* CoGeNiSi [P2₁], uniaxial strain ε = +2% along [010]: DFT-PBEsol lattice parameter a 4.486 angstrom, lattice parameter b 4.588 angstrom, unit-cell edge length c 4.492 angstrom, ρ 7.843 g/cm^3, mean nearest-neighbor separation 2.347 angstrom, smallest first-neighbour distance of germanium 2.364 angstrom
* ordered Hf₀.₅Ti₀.₅Si [P2₁/m]: DFT-r2SCAN lattice parameter a 5.119 angstrom, lattice parameter b 3.698 angstrom, unit-cell edge length c 6.719 angstrom, ρ 7.378 g/cm^3, mean nearest-neighbor separation 2.524 angstrom, conventional unit-cell parameter β 90.93 deg
* Al₃AsP₂ [P3m1], (0001)-plane biaxial strain: -2.4%: DFT-PBEsol lattice parameter a 3.823 angstrom, unit-cell edge length c 9.730 angstrom, ρ 2.937 g/cm^3, mean nearest-neighbor separation 2.361 angstrom, smallest first-neighbour distance of phosphorus 2.352 angstrom, longest P–neighbour distance in the first coordination sphere 2.367 angstrom
* manganese dioxide [P4₂nm], uniaxial strain ε = +1% along [110]: DFT-r2SCAN lattice parameter a 4.412 angstrom, unit-cell edge length c 2.848 angstrom, ρ 5.208 g/cm^3, mean nearest-neighbor separation 1.862 angstrom, smallest first-neighbour distance of manganese 1.858 angstrom, longest Mn–neighbour distance in the first coordination sphere 1.913 angstrom [lab value: unstrained MnO2 (pyrolusite, P42/mnm): density 5 g/cm³]
* Ga3NO3 [R-3m], +1% uniaxial strain along [11-20]: DFT-PBE lattice parameter a 5.926 angstrom, unit-cell edge length c 14.75 angstrom, ρ 5.984 g/cm^3, mean nearest-neighbor separation 1.946 angstrom, smallest first-neighbour distance of oxygen 1.935 angstrom, longest O–neighbour distance in the first coordination sphere 2.117 angstrom
* Mo₂Se₈VW [P6̄m2], (0001)-plane biaxial strain: +1%: PBE+D3(BJ) lattice parameter a 3.315 angstrom, unit-cell edge length c 25.11 angstrom, ρ 7.355 g/cm^3, mean nearest-neighbor separation 2.523 angstrom, smallest first-neighbour distance of molybdenum 2.533 angstrom, longest Mo–neighbour distance in the first coordination sphere 2.533 angstrom
* FeNi₃Pt [I4mm], (001)-plane biaxial strain: +2%: DFT-PBE lattice parameter a 2.671 angstrom, unit-cell edge length c 17.28 angstrom, ρ 11.50 g/cm^3, mean nearest-neighbor separation 2.527 angstrom, smallest first-neighbour distance of iron 2.500 angstrom, longest Fe–neighbour distance in the first coordination sphere 2.671 angstrom
* ordered Si₀.₅Sn₀.₅ [P6₃mc]: DFT-PBEsol lattice parameter a 4.237 angstrom, unit-cell edge length c 20.78 angstrom, ρ 4.525 g/cm^3, mean nearest-neighbor separation 2.593 angstrom, smallest first-neighbour distance of silicon 2.591 angstrom, longest Si–neighbour distance in the first coordination sphere 2.610 angstrom
* ordered In₀.₅Ga₀.₅Se [I222], (001)-plane biaxial strain: +2.4%: DFT-r2SCAN lattice parameter a 6.716 angstrom, lattice parameter b 8.131 angstrom, unit-cell edge length c 7.881 angstrom, ρ 5.286 g/cm^3, mean nearest-neighbor separation 2.694 angstrom, smallest first-neighbour distance of gallium 2.448 angstrom
* DyNi₄Si₄Y [P4/mmm]: DFT-PBE lattice parameter a 3.949 angstrom, unit-cell edge length c 9.573 angstrom
* IrPd3 [P-6m2], at 2 GPa: DFT (LDA) lattice parameter a 2.703 angstrom, unit-cell edge length c 17.75 angstrom, ρ 15.13 g/cm^3, mean nearest-neighbor separation 2.695 angstrom, smallest first-neighbour distance of palladium 2.688 angstrom, longest Pd–neighbour distance in the first coordination sphere 2.731 angstrom
* CaCu5-type Co₅La: DFT-PBEsol lattice parameter a 4.942 angstrom, unit-cell edge length c 3.926 angstrom, ρ 8.670 g/cm^3, mean nearest-neighbor separation 2.498 angstrom, smallest first-neighbour distance of lanthanum 2.853 angstrom, longest La–neighbour distance in the first coordination sphere 3.156 angstrom [lab value: a = 5.105, c = 3.966 Å, density 7.983 g/cm³ (CaCu5 type, X-ray density)]
* CdMgO₄Zn₂ [Pm]: DFT (LDA) lattice parameter a 5.290 angstrom, lattice parameter b 3.273 angstrom, unit-cell edge length c 11.49 angstrom, ρ 5.534 g/cm^3, mean nearest-neighbor separation 1.970 angstrom, conventional unit-cell parameter β 90.49 deg
* CrTaTe4 [P2/m], no spin: rev-vdW-DF2 lattice parameter a 6.250 angstrom, lattice parameter b 3.601 angstrom, unit-cell edge length c 6.816 angstrom, ρ 8.047 g/cm^3, mean nearest-neighbor separation 2.692 angstrom
* barium zirconate [P6₃/mmc]: DFT-PBEsol lattice parameter a 5.973 angstrom, unit-cell edge length c 14.74 angstrom, ρ 6.051 g/cm^3, mean nearest-neighbor separation 2.220 angstrom, min. NN distance for Zr 2.028 angstrom [lab value: BaZrO3 (cubic, Pm-3m): density 6.26 g/cm³ (theoretical (X-ray) density)]
* In₃P₂Sb [I4̄m2]: DFT-PBE lattice parameter a 4.396 angstrom, unit-cell edge length c 18.40 angstrom, ρ 4.933 g/cm^3, mean nearest-neighbor separation 2.651 angstrom, smallest first-neighbour distance of phosphorus 2.617 angstrom, longest P–neighbour distance in the first coordination sphere 2.620 angstrom
* Mg2LaTe3F [P-6m2]: DFT-PBEsol lattice parameter a 4.222 angstrom, unit-cell edge length c 11.22 angstrom, ρ 5.647 g/cm^3, mean nearest-neighbor separation 2.797 angstrom, smallest first-neighbour distance of magnesium 2.932 angstrom, longest Mg–neighbour distance in the first coordination sphere 2.972 angstrom
* cadmium tin phosphide [R3m], uniaxial strain ε = -1.6% along [11̄00]: DFT-PBEsol lattice parameter a 4.127 angstrom, unit-cell edge length c 20.25 angstrom, ρ 4.825 g/cm^3, mean nearest-neighbor separation 2.495 angstrom, smallest first-neighbour distance of cadmium 2.480 angstrom, longest Cd–neighbour distance in the first coordination sphere 2.624 angstrom [lab value: unstrained CdSnP2 (chalcopyrite, I-42d): density 4.85 g/cm³ (298 K, X-ray)]
* D019 SnV₃, under 4 GPa pressure: DFT-r2SCAN lattice parameter a 5.569 angstrom, unit-cell edge length c 4.474 angstrom, ρ 7.505 g/cm^3, mean nearest-neighbor separation 2.589 angstrom, smallest first-neighbour distance of tin 2.789 angstrom, longest Sn–neighbour distance in the first coordination sphere 2.846 angstrom [lab value: SnV3 (P63/mmc) at ambient pressure: a = 5.694, c = 4.555 Å (diffraction)]
* Ga₂In₂O₈Si [C2/m]: DFT-PBE lattice parameter a 13.15 angstrom, lattice parameter b 3.128 angstrom, unit-cell edge length c 9.781 angstrom, ρ 5.373 g/cm^3, mean nearest-neighbor separation 1.868 angstrom, conventional unit-cell parameter β 126.2 deg
* ordered CdSe₀.₂Te₀.₈ [R3m], (0001)-plane biaxial strain: -3.6%: DFT-PBEsol lattice parameter a 4.374 angstrom, unit-cell edge length c 57.24 angstrom, ρ 6.047 g/cm^3, mean nearest-neighbor separation 2.724 angstrom, smallest first-neighbour distance of cadmium 2.624 angstrom, longest Cd–neighbour distance in the first coordination sphere 2.802 angstrom
* O₉Ta₂Zn₄ [P3̄c1]: DFT (LDA) lattice parameter a 5.120 angstrom, unit-cell edge length c 14.01 angstrom, ρ 8.012 g/cm^3, mean nearest-neighbor separation 1.938 angstrom, smallest first-neighbour distance of tantalum 1.890 angstrom, longest Ta–neighbour distance in the first coordination sphere 2.121 angstrom
* SSeV [P3m1], (0001)-plane biaxial strain: +2%: PBE+D3(BJ) lattice parameter a 3.276 angstrom, unit-cell edge length c 23.61 angstrom, ρ 4.903 g/cm^3, mean nearest-neighbor separation 2.413 angstrom, smallest first-neighbour distance of sulfur 2.348 angstrom, longest S–neighbour distance in the first coordination sphere 2.379 angstrom
* ordered Sc₀.₇₅In₀.₂₅N [C2/m], (001)-plane biaxial strain: -3%: DFT-PBE lattice parameter a 10.36 angstrom, lattice parameter b 3.142 angstrom, unit-cell edge length c 5.693 angstrom, ρ 5.546 g/cm^3, mean nearest-neighbor separation 2.204 angstrom, smallest first-neighbour distance of nitrogen 2.183 angstrom